DFT results

compound  symmetry  case  theory  remark  result  lab value
(001) W5Ni2Rh2Ir7 surface  Pm  spin-unpolarized  r²SCAN  -  surface energy 2.66 J/m2  -
CsHf16Si16Sb8Te8  C2/m  -  r²SCAN+rVV10  -  density 7.80 g/cm³; cohesive energy 5.34 eV/atom; states at Fermi level 0.237 per eV per atom  -
Li2HgAl2S5  C2  -  r²SCAN  -  density 3.42 g/cm³; energy above competing phases 27 meV/atom; cohesive energy 3.76 eV/atom  -
scheelite-type scandium vanadate  -  -  r²SCAN  -  calculated band gap 2.76 eV  ScVO4 (I41/amd): optical gap 3.49 eV (77 K, lowest band of the luminescence excitation spectrum)
half-Heusler HoPdSb  -  -  HSE  4f levels left out  calculated band gap 0.43 eV  -
RbVMoO6  Pnma  -  r²SCAN  -  volume 15.2 Å³/atom  -
CuBe2AlS4  I-4  Ni_Cu defect  the study of a defect (r²SCAN, along one configuration coordinate)  -  defect's Huang-Rhys factor 5.2; room-temperature width of the acceptor's emission band 0.32 eV  -
YRh3  R-3m  -  r²SCAN  -  density 9.64 g/cm³; energy above competing phases 6 meV/atom; cohesive energy 5.69 eV/atom; states at Fermi level 0.91 per eV per atom  -
(001) Nb3Cu2Ag2 surface  Fmmm  -  r²SCAN  -  work function 4.16 eV  -
MgInSi2Te6  R3  -  r²SCAN+rVV10  -  volume 30.5 Å³/atom  -
Rb3Ba10Cu2Nb15O50  P2/m  -  r²SCAN  -  density 5.46 g/cm³; energy above competing phases 39 meV/atom; cohesive energy 6.31 eV/atom  -
Hg3W8Se16  P-3m1  -  r²SCAN+rVV10  -  bulk modulus 43 GPa  -
WCoSi  Ama2  -  r²SCAN  -  density 12.54 g/cm³; energy above competing phases -67 meV/atom; cohesive energy 6.17 eV/atom; states at Fermi level 0.22 per eV per atom  -
K3H(CO3)  R-3c  -  r²SCAN+rVV10  -  formation energy -1.53 eV/atom  -
BaCuSF  P4/nmm  (101) surface  r²SCAN  -  surface energy 0.47 J/m2  -
La4CuAl3O12  P-1  -  r²SCAN  -  formation energy -3.25 eV/atom  -